How well do first-principles methods describe clinoenstatite-type MgGeO3?

### Volume
| source | value | notes |
|---|---|---|
| experiment | 10.88 Å³/atom | 293 K, diffraction |
| PBEsol | 10.93 Å³/atom | calculated |
| MACE-MPA-0 (machine-learned potential) | 11.34 Å³/atom | calculated |
| SevenNet-0 (machine-learned potential) | 11.31 Å³/atom | calculated |
| PBE | 11.28 Å³/atom | calculated |
| SevenNet-l3i5 (machine-learned potential) | 11.31 Å³/atom | calculated |
| LDA | 10.69 Å³/atom | calculated |
| r2SCAN+U | 10.87 Å³/atom | calculated |
| PET-MAD-S 1.6+D3(BJ) (machine-learned potential) | 10.73 Å³/atom | calculated |
| AFQMC on the volume (with the RPA's size correction) | 10.89 Å³/atom | calculated |
| r2SCAN+rVV10 | 10.76 Å³/atom | calculated |
| r2SCAN | 10.87 Å³/atom | calculated |
| PBEsol+D3(BJ) | 10.86 Å³/atom | calculated |
| HSE06 | 10.93 Å³/atom | calculated |
| rigid-ion Morse (force field) | 11.61 Å³/atom | calculated |

### Bulk modulus
| source | value | notes |
|---|---|---|
| experiment | 127 GPa | high-clinoenstatite, powder, 298 K, Birch-Murnaghan fit with K' fixed at 4, high-pressure XRD |
| experiment | 131 GPa | high-clinoenstatite, elastic wave velocity |
| AFQMC on the volume (with the RPA's size correction) | 118.4 GPa | calculated |
| r2SCAN | 128 GPa | calculated |
| r2SCAN+rVV10 | 133 GPa | calculated |
| r2SCAN+U | 128 GPa | calculated |

### Highest zone-center phonon (calculated without LO-TO splitting)
| source | value | notes |
|---|---|---|
| experiment | 859 cm⁻¹ | powder, micro-Raman spectroscopy |
| r2SCAN | 858 cm⁻¹ | calculated |